Computed values

Task: estimate the r2SCAN+rVV10 result for tetragonal Bi2 O2 Se1 in I4/mmm, no. 139.
Answer: calculated direct band gap 1.84 eV

Task: estimate the r2SCAN+rVV10 result for tetragonal ordered Na$_{0.5}$Li$_{0.5}$Cl in P-4n2, no. 118.
Answer: calculated direct band gap 5.95 eV

Task: estimate the PBE0 result for rhombohedral Hf1 O6 Sr2 Th1 in R3, no. 146.
Answer: calculated direct band gap 6.81 eV, D$_{calc}$ 7.31 g/cm³ and E$_{hull}$ (compound itself excluded from the hull) 74 meV atom⁻¹

Q: What does hybrid DFT (HSE06) give for LiVN2 in P4/nmm?
A: The calculated direct band gap is 0.80 eV and the D$_{calc}$ is 3.29 g/cm³.

Task: estimate the r2SCAN+U result for Ba2VF6 in I4/mmm.
Answer: calculated direct band gap 3.00 eV

Task: estimate the hybrid DFT (HSE06) result for NaBF4 in P6222.
Answer: calculated direct band gap 10.11 eV

Q: What does r2SCAN+U give for tetragonal Co7 O8 in I-4m2, no. 119?
A: The calculated direct band gap is 0.78 eV.

Task: estimate the hybrid DFT (HSE06) result for Tl2Hg3Se4 in C222.
Answer: calculated direct band gap 1.38 eV
When Tl2Hg3Se4 (C2/c) is measured, the optical gap is 1.57 eV (at an unstated temperature).

Q: What does hybrid DFT (HSE06) give for tetragonal C2 Cu1 Rb1 in P4$_{2}$/mmc, no. 131?
A: The calculated direct band gap is 3.24 eV, the D$_{calc}$ is 2.77 g/cm³ and the E$_{hull}$ (compound itself excluded from the hull) is 282 meV atom⁻¹.

Task: estimate the hybrid DFT (HSE06) result for rhombohedral P2 S6 Sn1 in R3, no. 146.
Answer: calculated direct band gap 2.40 eV

Task: estimate the r2SCAN+rVV10 result for RbLiSb2O6 in R-3.
Answer: calculated direct band gap 3.74 eV

Task: estimate the HSEsol result for monoclinic Ba1 Br3 Cs1 in P2$_{1}$/m, no. 11.
Answer: calculated direct band gap 5.35 eV, D$_{calc}$ 3.87 g/cm³ and E$_{hull}$ (compound itself excluded from the hull) 64 meV atom⁻¹
In experiments on Ba1 Br3 Cs1 (phase not stated), the density is 3.8 g/cm³ (single crystal, Eu-doped).

Q: What does hybrid DFT (HSE06) give for Cs2SrSnI6 in P4/mmm?
A: The calculated direct band gap is 1.46 eV.

Task: estimate the hybrid DFT (HSE06) result for NaLu2TaO6 in R3.
Answer: calculated direct band gap 5.71 eV

Q: What does hybrid DFT (HSE06) give for rhombohedral Ag1 F6 Ga1 Tl2 in R-3, no. 148?
A: The calculated direct band gap is 4.76 eV.

Q: What does r2SCAN+U give for NaFeO2 in Cc?
A: The calculated direct band gap is 3.48 eV.

Q: What does hybrid DFT (HSE06) give for monoclinic Be1 O4 S1 in Pc, no. 7?
A: The calculated direct band gap is 8.99 eV, the D$_{calc}$ is 2.44 g/cm³ and the E$_{hull}$ (compound itself excluded from the hull) is -204 meV atom⁻¹.
In the lab, Be1 O4 S1 (tetragonal, I-4) shows a density of 2.443 g/cm³ (298 K).

Task: estimate the DFT (r2SCAN) result for tetragonal Cl1 F2 Sc1 in P4/mmm, no. 123.
Answer: calculated direct band gap 4.37 eV

Task: estimate the hybrid DFT (HSE06) result for triclinic As4 Br1 Cu1 in P-1, no. 2.
Answer: calculated direct band gap 1.21 eV

Q: What does hybrid DFT (HSE06) give for hexagonal F5 Hg1 Rb3 in P6$_{3}$/mcm, no. 193?
A: The calculated direct band gap is 3.74 eV.

Q: What does HSEsol give for tetragonal Ba1 Te3 in P-42$_{1}$m, no. 113?
A: The calculated direct band gap is 1.55 eV, the D$_{calc}$ is 6.37 g/cm³ and the E$_{hull}$ (compound itself excluded from the hull) is -8 meV atom⁻¹.

Task: estimate the DFT (r2SCAN) result for perovskite KUO$_{3}$.
Answer: calculated direct band gap 1.68 eV

Task: estimate the DFT (r2SCAN) result for alpha′H-Ca$_{2}$SiO$_{4}$.
Answer: calculated direct band gap 4.84 eV

Task: estimate the hybrid DFT (HSE06) result for orthorhombic F1 O1 Sc1 in Pmmn, no. 59.
Answer: calculated direct band gap 6.55 eV